| crystal | space group | system | method | remark | result | measured |
|---|---|---|---|---|---|---|
| hcp aluminum | P6_3/mmc, no. 194 | - | LDA | - | volume 16.0 Å³/atom | Al (Fm-3m): volume = 16.41 Å³/atom (diffraction) |
| AlSb (aluminum antimonide) | - | - | RPBE | - | E_form -0.22 eV/atom | formation enthalpy = -50.2 kJ/mol (cubic, 298 K) |
| Fe9PtPd2 | Cmmm, no. 65 | shear strain of +5.4% between the [100] and [010] directions | LDA | - | mean density of states in a window of roughly ±0.4 eV centred on E_F 1.386 states/eV per atom; spin polarization around the Fermi energy -16.28 %; maximum atom-resolved spin moment 2.520 Bohr magnetons | - |
| MoSSe | P-3m1 | - | HSE06@PBE | - | calculated direct gap E_g,dir 2.108 eV | - |
| K2TaSbO6 | P4/mmm, no. 123 | - | LDA | - | E_form -2.47 eV/atom | - |
| TiPtSe4 | P2/m, no. 10 | at a pressure of 8 GPa | r²SCAN+D3(BJ) | - | volume 19.1 Å³/atom | - |
| ordered InP0.5Sb0.5 | P3m1, no. 156 | (11-20) plane strained biaxially by -0.5% | GGA-PBEsol | - | total energy per atom referenced to zero strain 0.442 meV/atom; average in-plane normal stress (+ tensile, − compressive) -0.471 GPa | - |
| Sb2STe2 | R3m | - | revPBE+D3(BJ) | - | E_form -0.19 eV/atom | - |
| α-PbO2-type magnesium hydride | - | - | GGA-PBEsol | - | relative energy (rutile phase = 0) -2.08 meV/atom | - |
| Zr3C2 | P63/mmc | - | GGA-PBE | - | E_form -0.77 eV/atom | - |
| HfVO4 | P21/c | +1.6% uniaxial strain along [010] | MACE-MPA-0 (machine-learned potential) | - | volume 11.6 Å³/atom | - |
| W3Ge2Si4 | Cm, no. 8 | (001) plane strained biaxially by +2.25% | GGA-PBE | - | calculated band gap 0.00 eV | - |
| skutterudite iridium triantimonide | - | - | HSEsol | - | calculated band gap 0.65 eV | - |
| Hf3In2Ga3 | P-6m2 | - | LDA | - | E_form -0.26 eV/atom | - |
| ordered KTa0.5Nb0.5O3 | P4/mmm, no. 123 | at a pressure of 4 GPa | SCAN | - | calculated band gap 2.04 eV | KTa0.5Nb0.5O3 (alloy) at ambient pressure: band gap = 3.6 eV |
| BaSr2Sn3O9 | P4/mmm, no. 123 | - | LDA | - | calculated band gap 1.37 eV | - |
| D023 HfAl3 | I4/mmm | - | GGA-PBE | - | mean density of states in a window of roughly ±0.2 eV centred on E_F 0.292 states/eV per atom | - |
| ordered Cs0.5K0.5Au | P4/mmm, no. 123 | - | r²SCAN | - | effective mass of electrons 0.29 m_0 | - |
| Ga5Al2PAs6 | R3m, no. 160 | - | RPBE | - | hole effective mass (harmonic mean over directions) 0.161 m_0 | - |
| WZr2TaSi4 | Pmmm, no. 47 | - | GGA-PBE | - | volume 16.6 Å³/atom | - |
| FeO (iron(II) oxide) | Fm-3m, no. 225 | - | LAK | - | magnetic moment per atom 2.00 μB per atom | - |
| Li2YTe2F | Cmmm, no. 65 | - | MS2 | - | calculated direct gap E_g,dir 1.252 eV | - |
| ordered AlAs0.75P0.25 | P-43m, no. 215 | - | HSE | - | calculated direct gap E_g,dir 2.052 eV | - |
| TiMo2NiSi4 | Pm | -3% uniaxial strain along [100] | SevenNet-0 (machine-learned potential) | doubtful: it relaxed to a cell whose proportions differ from the given one's by over 8% | volume 13.7 Å³/atom | - |
| alpha-silicon nitride | - | - | LDA | doubtful: it includes the strain energy of another functional's geometry | E_form -1.48 eV/atom | formation enthalpy = -828.7 kJ/mol (powder, 298.15 K, fluorine combustion calorimetry) |
| ordered W0.5Mo0.5S2 | Pm, no. 6 | (001) plane strained biaxially by -0.5% | PET-OMAD-S+D3(BJ) (machine-learned potential) | - | total energy per atom referenced to zero strain 0.802 meV/atom; average in-plane normal stress (+ tensile, − compressive) -1.595 GPa | - |
| monoclinic sodium carbonate | - | - | r²SCAN | - | calculated direct gap E_g,dir 4.886 eV | - |
| sphalerite (zinc sulphide) | - | - | GW (G0W0 from PBE) | - | calculated band gap 3.39 eV | band gap = 3.6 eV (sphalerite) |
| GeTe | P63/mmc | - | LAK | - | volume 29.1 Å³/atom | GeTe (Fm-3m): volume = 27.27 Å³/atom (diffraction) |
| InGa2N3 | I-4m2, no. 119 | - | r²SCAN | - | lowest optical phonon frequency at Γ (imaginary shown as negative) 126.5 cm-1 | - |
| Tl2CO3 (thallium(I) carbonate) | C2/m, no. 12 | - | r²SCAN | - | shortest bond length from C to its first coordination sphere 1.294 Å; maximum first-shell bond length around carbon 1.303 Å | - |
| IrCo3Si4 | Pm | - | GGA-PBE | - | mean density of states in a window of roughly ±0.2 eV centred on E_F 0.408 states/eV per atom; spin polarization around the Fermi energy -17.28 %; maximum atom-resolved spin moment 0.301 Bohr magnetons | - |